Simulation summary

At the rVV10 level, ZrTeH<sub>2</sub> [#166] (remark: without LO-TO splitting) shows a top optical phonon of 1176 cm⁻¹.
At the LDA level, InAlB<sub>2</sub>N<sub>4</sub> [#6] (in the GaAlB<sub>2</sub>N<sub>4</sub> lattice) shows a calculated smallest direct gap of 2.700 eV.
According to r²SCAN+rVV10, ZnWO<sub>4</sub> [#88] has a volume of 11 Å³ per atom. Measurements on ZnWO4 (P2/c) find a volume of 11.07 Å³/atom (293 K, diffraction).
At the r²SCANh level, LiTaIrAl [#216] ((001) biaxial strain, ε = +3%) shows a calculated band gap of 0.9 eV.
According to PET-OMAD-S (machine-learned potential), SiGe<sub>3</sub>C<sub>4</sub> [#215] has a shear modulus (Hill average) of 150.0 GPa, a Young's modulus (Hill average) of 355.0 GPa, a highest zone-centre vibration of the computed cell of 776.0 cm⁻¹, an energy of mixing from SiC and GeC in the F-43m structure of 10.50 meV/atom, a Poisson's ratio (Hill average) of 0.183 and a Vickers hardness (empirical estimate) of 22.66 GPa.
According to r²SCAN+SOC, Mg2TiCu [I4/mmm] (on the lattice of Mg2ZrCu) has a density of states within about 0.2 eV of the Fermi level of 0.596 states/eV per atom.
According to vdW-DF, LiIr [#187] has a resistivity times mean free path, ρλ (along c) of 514.1 10⁻¹⁶ Ω m².
At the rVV10 level, GaS [R-3m] shows a volume of 22 Å³ per atom. Experiment gives GaS (P63/mmc) a volume of 21.57 Å³/atom (diffraction).
According to GGA-PBEsol, Ga2S3 [Cm] has an energy of formation of -0.7 eV per atom. Experiment gives Ga2S3 (Cc) a formation enthalpy of -1.07 eV/atom (298 K, thermochemical tables).
At the HSE level, ScIn<sub>3</sub>AlN<sub>5</sub> [#160] shows a calculated band gap of 1.5 eV.
At the HSEsol level, ZnAlAsS [#160] ((10-10) biaxial strain, ε = +2%) shows a calculated band gap of 1.9 eV.
According to MS2, Al4PAsSb2 [I-42m] (remark: doubtful: it includes the strain energy of another functional's geometry) has an energy of formation of -0.4 eV per atom.
At the vdW-DF-cx level, TlSe-type InGaSe<sub>2</sub> shows a calculated band gap of 0.0 eV.
According to LDA, chalcopyrite CuInS<sub>2</sub> has an energy of formation of -0.6 eV per atom. As measured, it has a formation enthalpy of -222 kJ/mol (give or take 0.034, from 902 to 1,110 K, by Knudsen-cell mass spectrometry).
At the PET-MAD-S 1.6+D3(BJ) (machine-learned potential) level, BeZnTe<sub>2</sub> [#31] (remark: without LO-TO splitting) shows a top optical phonon of 475 cm⁻¹.
According to LDA, CrAuSe<sub>4</sub> [#10] has a net moment of 0.0 μB per atom.